formula & space group & system & method & remark & result & measured \\
\hline
NiZnTi2O6 & R3 & -2% uniaxial strain along [1-100] & WC & - & calculated VBM–CBM gap 1.17 eV & - \\
tungsten diphosphide (WP2) & I4/mmm, #139 & - & DFT (PBE) & - & electronic density of states near the Fermi level (within about 0.2 eV) 0.517 states/eV per atom; mean Fermi speed 7.167 10⁵ m/s & - \\
FeNi3Si2 & P-3m1, #164 & - & WC & - & total magnetic moment per atom 0.17 Bohr magnetons per atom & - \\
face-centered cubic rhodium & - & - & LAK & - & average volume per atom 14.5 Å^3/atom & volume = 13.75 Å³/atom (diffraction) \\
ZrWSi2 & Pmmm, #47 & - & MACE-MPA-0 (machine-learned potential) & - & E_form -0.13 eV/atom & - \\
B2AsSb & P3m1 & -2.4% biaxial strain in the (0001) plane & PW91 & - & calculated minimum vertical band gap 1.499 eV & - \\
GaAl2As3 & P3m1, #156 & - & DFT (PBE) & - & density 4.085 g/cm³; average nearest-neighbor distance ⟨d_NN⟩ 2.482 Å; lattice parameter a 4.058 Å; length of lattice vector c 9.934 Å; average As-site bond length (4 nearest neighbors) 2.484 Å & - \\
LaIn3 & Pm-3m, #221 & - & DFT (PBEsol) & - & average volume per atom 26.0 Å^3/atom & - \\
AuHgSn8 & C222, #21 & - & SevenNet-l3i5 (machine-learned potential) & - & E_form -0.01 eV/atom & - \\
La2Au4GaSb & R-3m, #166 & - & PET-MAD-S 1.6 (machine-learned potential) & - & E_form -0.72 eV/atom & - \\
ordered W0.5Mo0.5O3 & P21, #4 & +0.8% biaxial strain in the (001) plane & WC & - & calculated VBM–CBM gap 1.05 eV & - \\
tantalum phosphide (TaP) & I41md, #109 & -2.4% uniaxial strain along [100] & DFT (r2SCAN) & - & lowest Γ-point phonon frequency excluding acoustic modes (imaginary reported as negative) 140.9 cm^-1 & - \\
3R-calcium disilicide & - & - & DFT (PBEsol) & - & electronic density of states near the Fermi level (within about 0.2 eV) 0.250 states/eV per atom; mean Fermi speed 4.101 10⁵ m/s; direction-averaged Drude plasma frequency 2.428 eV; ħω_p,ab 2.146 eV; c-axis Drude plasma frequency 2.909 eV; product of resistivity and electron mean free path, averaged over directions 37.67 10⁻¹⁶ Ω m² & - \\
HfMoO5 & Cm, #8 & Cm order with 71% unlike pairs & WC & doubtful: it includes the strain energy of another functional's geometry & E_form -2.62 eV/atom & - \\
Co4Pt3Pd & Pmmm, #47 & - & DFT (PBEsol) & - & average volume per atom 12.9 Å^3/atom & - \\
SrPbAsBr & Pmm2, #25 & - & PET-OMat-S+D3(BJ) (machine-learned potential) & - & E_form -0.84 eV/atom & - \\